Calculations on Ga2Na [No. 139] with PW91 yield a K0 of 28 GPa. Calculations on Mo2Ti2S3Se5 [No. 156] with LDA (remark: doubtful: it includes the strain energy of another functional's geometry) yield a ΔHf of -0.98 eV atom⁻¹. With LDA, we obtain for NbTaAg2O6 [No. 148] a hole effective mass (harmonic mean over directions) of 1.579 m₀. Calculations on a nanosheet of In6Se5S (εxx = +2%, other strain components zero, x ∥ shortest lattice vector) with r2SCAN+D3(BJ) yield an energy relative to the unstrained structure of 2.497 meV atom⁻¹ and a uniaxial stress (tension positive) of 1.136 N/m. With HSE06@PBE, we obtain for RbAlSiO4 [P63] (+1.5% uniaxial strain along [11-20]) a calculated band gap Eg of 6.16 eV. Calculations on A-type Y2O3 [P-3m1] with GGA-PBE yield a calculated band gap Eg of 4.24 eV. Experiment gives Y2O3 (Ia-3) a band gap of 5.5 eV. Calculations on Ni2MnRb3F9 [No. 194] with r²SCAN yield a total magnetic moment per atom of 0.00 μ_B/atom. With GGA-PBEsol, we obtain for Ba [No. 194] an average volume per atom of 59.0 Å³/atom. When Ba (Im-3m) is measured, the volume is 63.44 Å³/atom (300 K, diffraction). Calculations on Ge3Hf3N8 [No. 174] with PET-OMat-S (machine-learned potential) yield a lowest q = 0 optical phonon frequency ν_opt (minus sign if imaginary) of -134.2 1/cm. Calculations on Nb4CN2 [No. 139] (ε_biax = -1.5% in the (001) plane) with r²SCAN yield a calculated band gap Eg of 0.00 eV. Calculations on GeSi5N8 [I-4] (+2.25% biaxial strain in the (100) plane, other dimensions held) with HSE06@PBE yield a calculated minimum direct band gap of 4.747 eV. With GGA-PBEsol, we obtain for HfZrCN [P2/m] an average volume per atom of 12.1 Å³/atom. Calculations on PtZrS4 [No. 10] with PBE+D3(BJ) yield an average volume per atom of 19.6 Å³/atom. With EAM (force field), we obtain for Co3Pt3Ni2 [Pmm2] an average volume per atom of 12.2 Å³/atom. Calculations on Gd2LiSi3 [No. 191] with PBE+U yield a length of lattice vector a of 8.182 Å and a unit-cell parameter c of 4.083 Å. With GGA-PBEsol, we obtain for CoPd [No. 166] (remark: not the ground state) a length of lattice vector a of 2.644 Å, a unit-cell parameter c of 12.62 Å, a mass density of 10.78 g/cm^3 and a mean nearest-neighbour distance of 2.600 Å.